Calculated properties

ordered W₀.₅Mo₀.₅N in P6₃/mmc, hexagonal, +3% (0001) biaxial strain by GGA-PBEsol → volume 10.3 Å³ per atom
Sr₂TiRuO₆ in P4/mmm, tetragonal, -2.4% (100) biaxial strain by PET-OMat-S (machine-learned potential) → volume 12.0 Å³ per atom
Sn3C2Ge in P3m1 by GGA-PBE → volume 20.3 Å³ per atom
WIr in P4/mmm, tetragonal by GGA-PBE → volume 15.2 Å³ per atom [lab value: WIr (Pmma): volume 14.78 Å³/atom (diffraction)]
Fe₃Se₄ in C2/m, monoclinic, +0.8% (010) biaxial strain by GGA-PBEsol → volume 15.5 Å³ per atom [lab value: unstrained Fe3Se4 (C2/m): volume 17.70 Å³/atom (diffraction)]
Y₄Cr₃O₁₂ in R-3, rhombohedral by PBE+U → volume 11.2 Å³ per atom
ordered Ti₀.₅Zr₀.₅N in P-6m2, hexagonal by r2SCAN meta-GGA → volume 11.1 Å³ per atom
LaAlGe in P-6m2, hexagonal by GGA-PBE → volume 23.8 Å³ per atom [lab value: LaAlGe (I41md): volume 23.23 Å³/atom (diffraction)]
ordered MnIrSn₀.₅Si₀.₅ in Pmn2₁, orthorhombic, -2% (001) biaxial strain by PET-OMat-S (machine-learned potential) → volume 15.2 Å³ per atom
ordered Ga₀.₅Al₀.₅As₀.₅Sb₀.₅ in P3m1, trigonal, -1% (0001) biaxial strain by DFT-LDA → volume 24.5 Å³ per atom
Mn₂SnMoO₇ in Cm, monoclinic by DFT-LDA → volume 13.4 Å³ per atom
NbV₂Si₆ in C222, orthorhombic, under 2 GPa by MACE-MPA-0 (machine-learned potential) → volume 13.2 Å³ per atom
AgBr in F-43m, cubic by GGA-PBE → volume 31.4 Å³ per atom [lab value: AgBr (Fm-3m): volume 24.04 Å³/atom (diffraction)]
TiIrAl₂ in I4/mmm, tetragonal by SevenNet-0 (machine-learned potential) (remark: doubtful) → volume 14.9 Å³ per atom
beta-tin Si, uniaxial [110] strain of +3% by MACE-MPA-0 (machine-learned potential) → volume 15.4 Å³ per atom [lab value: unstrained Si (Fd-3m): volume 20.02 Å³/atom (298 K, diffraction)]
PbS₂ in I4/mcm, tetragonal, +1% (100) biaxial strain by SevenNet-l3i5 (machine-learned potential) → volume 24.5 Å³ per atom
ordered In₀.₇₅Ga₀.₂₅N in Cm, monoclinic, Cm chemical order, 46% hetero-pairs by GGA-PBEsol (remark: doubtful: it relaxed to a cell whose proportions differ from the given one's by over 8%) → volume 14.4 Å³ per atom
GeTe in P63/mmc by optB88-vdW → volume 29.0 Å³ per atom [lab value: GeTe (Fm-3m): volume 26.81 Å³/atom (diffraction)]
BaCaNb2O6 in P4/mmm, -3% biaxial strain in the (001) plane by PET-OMat-S (machine-learned potential) → volume 13.2 Å³ per atom
In₂AlAs₂Sb in Imm2, orthorhombic, uniaxial [001] strain of +1.2% by GGA-PBE → volume 29.9 Å³ per atom
hcp Y, under 1.5 GPa by MEAM (force field) → volume 32.1 Å³ per atom [lab value: Y (P63/mmc) at ambient pressure: volume 33.18 Å³/atom (diffraction)]
Sr₂BiTaO₆ in P4/mmm, tetragonal by PW91 → volume 15.8 Å³ per atom
CsInSeTe in Pmm2, orthorhombic by DFT-LDA → volume 40.6 Å³ per atom
As₄SeO in Pc, monoclinic by DFT-LDA → volume 18.9 Å³ per atom
KScSiO4 in P63 by r2SCAN meta-GGA → volume 16.7 Å³ per atom
rock-salt InN in Fm-3m, cubic by SevenNet-0 (machine-learned potential) → volume 13.1 Å³ per atom [lab value: InN (P63mc): volume 15.39 Å³/atom (diffraction)]
GaVGe₂ in R3m, rhombohedral, under 2 GPa by DFT-LDA → volume 15.6 Å³ per atom
PdReSe₂Te₂ in Pm, monoclinic by r2SCAN+rVV10 → volume 22.8 Å³ per atom
Sc₂YAlO₆ in R3, rhombohedral by GGA-PBE → volume 11.8 Å³ per atom
ordered Ge₀.₂Si₀.₈C in I-4, tetragonal by SevenNet-l3i5 (machine-learned potential) → volume 10.9 Å³ per atom
K₂CaSiO₄ in I-42m, tetragonal by GGA-PBEsol → volume 16.1 Å³ per atom
CrO₃ in Ama2, orthorhombic by DFT-LDA → volume 12.8 Å³ per atom [lab value: volume 14.71 Å³/atom (diffraction)]